Crystal & Symmetry & System & Theory & Remark & Result & measured \\
\hline
4H-SiC & P6_3mc & Cl dopant on a C site (ClC) (site 1 of 2), 1 in 16 & r²SCAN & - & lattice constant a 3.120 Å; lattice constant c 10.21 Å; mean distance from the doped site to its 4 nearest neighbours 2.377 Å; change in volume per atom 4.166 % & - \\
orthorhombic HgZn3Se4 & Pmn2_1 & Cd dopant on a Zn site (CdZn) (site 2 of 2), 8.33% Cd & HSE06 & - & lattice constant a 8.255 Å; lattice constant b 7.139 Å; lattice constant c 6.770 Å; mean distance from the doped site to its 4 nearest neighbours 2.636 Å; change in volume per atom 1.411 % & - \\
KCuFCl2 & I4/mcm & - & r²SCAN & - & lattice constant a 7.147 Å; lattice constant c 7.763 Å & - \\
rutile SnO2 & P42/mnm & Au substituting for Sn, 12.5% Au & r²SCAN & - & lattice constant a 4.797 Å; lattice constant c 3.193 Å; mean distance from the doped site to its 6 nearest neighbours 2.078 Å; change in volume per atom 0.814 % & - \\
monoclinic Sn2Si6C2Ge5P & Cm & far pair & r²SCAN & - & lattice constant a 22.48 Å; lattice constant b 7.665 Å; lattice constant c 7.685 Å; shortest distance between the two P atoms 5.658 Å & - \\
hexagonal LaCo & P6_3/mmc & - & GGA-PBEsol & - & lattice constant a 4.668 Å; lattice constant c 4.567 Å & - \\
Nb2AlC MAX phase & - & Au dopant on an Al site (AuAl), 1 in 8 & r²SCAN & - & lattice constant a 3.112 Å; lattice constant c 13.99 Å; mean distance from the doped site to its 12 nearest neighbours 3.010 Å; change in volume per atom 0.753 % & - \\
M-type LuTaO4 & C2/c & Sb substituting for Lu, 1 in 4 & HSE06 & - & lattice constant a 6.912 Å; lattice constant b 10.92 Å; lattice constant c 5.006 Å; mean distance from the doped site to its 8 nearest neighbours 2.429 Å; change in volume per atom 1.919 % & - \\
orthorhombic La3ScO6 & Cmc2_1 & H dopant on an O site (HO) (site 1 of 4), 1 in 24 & HSE06 & doubtful: the cells may differ in a second way, such as a distortion that only some of them made, so their differences needn't come from the stated change & lattice constant a 9.538 Å; lattice constant b 11.57 Å; lattice constant c 5.786 Å; mean distance from the doped site to its nearest neighbour 2.113 Å; change in volume per atom -1.447 % & - \\
Ba2HfOS3 & Immm & - & r²SCAN & - & lattice constant a 4.142 Å; lattice constant b 5.037 Å; lattice constant c 16.27 Å & - \\
In3Te4 & R-3m & Nb substituting for In (site 1 of 2), 1 in 12 & r2SCAN+rVV10 & - & lattice constant a 4.284 Å; lattice constant c 40.90 Å; mean distance from the doped site to its 6 nearest neighbours 2.837 Å; change in volume per atom 0.126 % & - \\
orthorhombic TaRh3Co3Al & Amm2 & - & r²SCAN & - & lattice constant a 4.200 Å; lattice constant b 5.324 Å; lattice constant c 9.176 Å; density 11.22 g/cm³; mean distance to the nearest neighbour 2.557 Å; mean distance from Ta to its 12 nearest neighbours 2.643 Å & - \\
tetragonal LaIrSiN & P4/nmm & C dopant on a N site (CN), 1 in 8 & r²SCAN & - & lattice constant a 4.019 Å; lattice constant c 8.252 Å; mean distance from the doped site to its nearest neighbour 1.820 Å; change in volume per atom 0.499 % & - \\
rhombohedral PtAgBi6 & R-3 & - & r²SCAN & - & lattice constant a 6.971 Å; lattice constant c 16.61 Å & - \\
Na3FeF6 & P21/c & Mn substituting for Fe, 1 in 4 & r²SCAN & - & lattice constant a 5.444 Å; lattice constant b 5.743 Å; lattice constant c 9.513 Å; mean distance from the doped site to its 6 nearest neighbours 1.937 Å; change in volume per atom 0.041 % & - \\
johachidolite (CaAlB3O7) & - & - & r²SCAN & - & lattice constant a 7.959 Å; lattice constant b 11.72 Å; lattice constant c 4.368 Å & a = 7.97, b = 11.722, c = 4.374 Å (diffraction, on the paper's own axes) \\